{"compound": "Sc4As3S", "space_group": "Cmmm, no. 65", "method": "r2SCAN", "lattice parameter a [Å]": 7.659, "unit-cell parameter b [Å]": 10.82, "c-axis length [Å]": 3.828, "volumetric mass density [g cm⁻³]": 4.571, "mean nearest-neighbour (NN) spacing [Å]": 2.704, "mean nearest-neighbour (NN) distance of scandium for a coordination number of 6 [Å]": 2.707}
{"compound": "PtAu3", "space_group": "Pmmm, no. 47", "method": "r2SCAN", "lattice parameter a [Å]": 2.930, "unit-cell parameter b [Å]": 3.944, "c-axis length [Å]": 5.852, "volumetric mass density [g cm⁻³]": 19.30, "mean nearest-neighbour (NN) spacing [Å]": 2.852}
{"compound": "Cu2HgGeS2Te2", "space_group": "Fmm2, no. 42", "method": "r2SCAN", "lattice parameter a [Å]": 8.285, "unit-cell parameter b [Å]": 8.332, "c-axis length [Å]": 11.20, "volumetric mass density [g cm⁻³]": 6.181, "mean nearest-neighbour (NN) spacing [Å]": 2.423, "shortest Cu–neighbor distance in the first coordination shell [Å]": 2.325}
{"compound": "γ-silicon nitride", "system": "+1% biaxial strain in the (111) plane", "method": "HSE06", "lattice parameter a [Å]": 7.757, "volumetric mass density [g cm⁻³]": 3.993, "mean nearest-neighbour (NN) spacing [Å]": 1.808, "shortest Si–neighbor distance in the first coordination shell [Å]": 1.770, "longest Si–neighbour distance in the first coordination sphere [Å]": 1.884, "strain along the (111) plane normal [%]": -0.224, "measured": "unstrained Si3N4 (γ, Fd-3m): a = 7.8 Å (powder, X-ray diffraction), density = 4 g/cm³"}
{"compound": "BaCo2Si2", "space_group": "I4/mmm, no. 139", "method": "PBEsol", "lattice parameter a [Å]": 3.877, "c-axis length [Å]": 11.93, "volumetric mass density [g cm⁻³]": 5.765, "mean nearest-neighbour (NN) spacing [Å]": 2.447}
{"compound": "MgPb3Sn2Te6", "space_group": "C2/m, no. 12", "method": "r2SCAN", "lattice parameter a [Å]": 19.71, "unit-cell parameter b [Å]": 4.517, "c-axis length [Å]": 9.064, "volumetric mass density [g cm⁻³]": 6.987, "mean nearest-neighbour (NN) spacing [Å]": 3.125, "β angle of the conventional unit cell [degrees]": 103.7}
{"compound": "Na3TeO3F3", "space_group": "R3, no. 146", "system": "at 3 GPa", "method": "HSE06", "lattice parameter a [Å]": 5.606, "volumetric mass density [g cm⁻³]": 3.901, "mean nearest-neighbour (NN) spacing [Å]": 2.018, "change in cell volume [%]": -5.697}
{"compound": "zinc-blende Sn0.5Ge0.5", "system": "at 2 GPa", "method": "r2SCAN", "lattice parameter a [Å]": 6.059, "volumetric mass density [g cm⁻³]": 5.713, "mean nearest-neighbour (NN) spacing [Å]": 2.624, "shortest Sn–neighbor distance in the first coordination shell [Å]": 2.624, "longest Sn–neighbour distance in the first coordination sphere [Å]": 2.624, "change in cell volume [%]": -3.297}
{"compound": "Pb2CdSnTe4", "space_group": "R3m, no. 160", "method": "PBEsol", "lattice parameter a [Å]": 4.464, "c-axis length [Å]": 43.34, "volumetric mass density [g cm⁻³]": 7.700, "mean nearest-neighbour (NN) spacing [Å]": 3.119}
{"compound": "BaNi2Sn2O7", "space_group": "I4/mmm", "method": "r2SCAN", "remark": "not the ground state", "lattice parameter a [Å]": 4.150, "c-axis length [Å]": 16.99, "volumetric mass density [g cm⁻³]": 6.857, "mean nearest-neighbour (NN) spacing [Å]": 2.128}
{"compound": "Sc2Mg", "space_group": "Cmcm, no. 63", "method": "r2SCAN", "lattice parameter a [Å]": 3.428, "unit-cell parameter b [Å]": 16.27, "c-axis length [Å]": 5.137, "volumetric mass density [g cm⁻³]": 2.648, "mean nearest-neighbour (NN) spacing [Å]": 3.143, "mean nearest-neighbour (NN) distance of magnesium for a coordination number of 12 [Å]": 3.227}
{"compound": "8H-silicon carbide", "space_group": "P63mc, no. 186", "method": "r2SCAN", "lattice parameter a [Å]": 3.078, "c-axis length [Å]": 20.13, "volumetric mass density [g cm⁻³]": 3.224, "mean nearest-neighbour (NN) spacing [Å]": 1.885, "shortest C–neighbor distance in the first coordination shell [Å]": 1.884, "longest C–neighbour distance in the first coordination sphere [Å]": 1.893, "measured": "a = 3.079, c = 20.147 Å (8H1 (ccch stacking)); SiC (hexagonal, P63mc): density = 3.2 g/cm³ (300 K)"}
{"compound": "2H-CuAlO2", "space_group": "P63/mmc", "system": "-1.2% biaxial strain in the (11-20) plane", "method": "r2SCAN", "lattice parameter a [Å]": 2.824, "c-axis length [Å]": 11.16, "volumetric mass density [g cm⁻³]": 5.229, "mean nearest-neighbour (NN) spacing [Å]": 1.850, "shortest O–neighbor distance in the first coordination shell [Å]": 1.839, "longest O–neighbour distance in the first coordination sphere [Å]": 1.901, "measured": "unstrained CuAlO2 (delafossite, 2H, P63/mmc): a = 2.863, c = 11.314 Å; unstrained CuAlO2 (rhombohedral, R-3m): density = 5.104 g/cm³ (X-ray)"}
{"compound": "RbNa2AgO2", "space_group": "Pnnm", "method": "r2SCAN", "lattice parameter a [Å]": 5.643, "unit-cell parameter b [Å]": 10.04, "c-axis length [Å]": 3.996, "volumetric mass density [g cm⁻³]": 3.981, "mean nearest-neighbour (NN) spacing [Å]": 2.257, "mean nearest-neighbour (NN) distance of oxygen for a coordination number of 4 [Å]": 2.222}
{"compound": "ordered In0.6Ga0.4P0.4As0.6", "space_group": "R3m, no. 160", "method": "r2SCAN", "lattice parameter a [Å]": 4.136, "c-axis length [Å]": 50.84, "volumetric mass density [g cm⁻³]": 5.098, "mean nearest-neighbour (NN) spacing [Å]": 2.488}
{"compound": "LiHfPtAl", "space_group": "F-43m, no. 216", "method": "r2SCAN", "lattice parameter a [Å]": 6.279, "volumetric mass density [g cm⁻³]": 10.93, "mean nearest-neighbour (NN) spacing [Å]": 2.719}
{"compound": "SrMgInAl2", "space_group": "Imm2, no. 44", "method": "r2SCAN", "lattice parameter a [Å]": 4.499, "unit-cell parameter b [Å]": 4.569, "c-axis length [Å]": 12.09, "volumetric mass density [g cm⁻³]": 3.751, "mean nearest-neighbour (NN) spacing [Å]": 2.887}
{"compound": "BaCaAg2Zn2", "space_group": "P-3m1", "method": "r2SCAN", "lattice parameter a [Å]": 4.662, "c-axis length [Å]": 8.128, "volumetric mass density [g cm⁻³]": 5.685, "mean nearest-neighbour (NN) spacing [Å]": 2.924}
{"compound": "K2BaMo2O8", "space_group": "R-3m, no. 166", "system": "-2% uniaxial strain along [1-100]", "method": "r2SCAN", "lattice parameter a [Å]": 5.923, "c-axis length [Å]": 21.49, "volumetric mass density [g cm⁻³]": 4.027, "mean nearest-neighbour (NN) spacing [Å]": 1.985, "shortest K–neighbor distance in the first coordination shell [Å]": 2.696, "longest K–neighbour distance in the first coordination sphere [Å]": 3.134}
{"compound": "CoNiZn2", "space_group": "P4/mmm, no. 123", "method": "r2SCAN", "lattice parameter a [Å]": 3.975, "c-axis length [Å]": 2.895, "volumetric mass density [g cm⁻³]": 9.017, "mean nearest-neighbour (NN) spacing [Å]": 2.459}
{"compound": "trirutile MgBi2O6", "system": "+3% uniaxial strain along [001]", "method": "r2SCAN", "lattice parameter a [Å]": 4.795, "c-axis length [Å]": 10.05, "volumetric mass density [g cm⁻³]": 7.734, "mean nearest-neighbour (NN) spacing [Å]": 2.081, "shortest Mg–neighbor distance in the first coordination shell [Å]": 2.058, "longest Mg–neighbour distance in the first coordination sphere [Å]": 2.121, "measured": "unstrained MgBi2O6 (P42/mnm): a = 4.826, c = 9.719 Å (powder)"}
{"compound": "InAl2B2N5", "space_group": "Imm2, no. 44", "system": "-3% uniaxial strain along [001]", "method": "HSE06", "lattice parameter a [Å]": 2.935, "unit-cell parameter b [Å]": 14.52, "c-axis length [Å]": 4.235, "volumetric mass density [g cm⁻³]": 4.792, "mean nearest-neighbour (NN) spacing [Å]": 1.707, "shortest N–neighbor distance in the first coordination shell [Å]": 1.575}
{"compound": "In4AlGaP4Sb2", "space_group": "P1, no. 1", "method": "HSE06", "lattice parameter a [Å]": 7.295, "unit-cell parameter b [Å]": 7.296, "c-axis length [Å]": 7.298, "volumetric mass density [g cm⁻³]": 4.824, "mean nearest-neighbour (NN) spacing [Å]": 2.493, "shortest In–neighbor distance in the first coordination shell [Å]": 2.563}
{"compound": "CsKSb2SSe3", "space_group": "P1", "method": "r2SCAN", "lattice parameter a [Å]": 6.927, "unit-cell parameter b [Å]": 6.969, "c-axis length [Å]": 7.150, "volumetric mass density [g cm⁻³]": 3.843, "mean nearest-neighbour (NN) spacing [Å]": 2.749, "shortest Cs–neighbor distance in the first coordination shell [Å]": 3.498}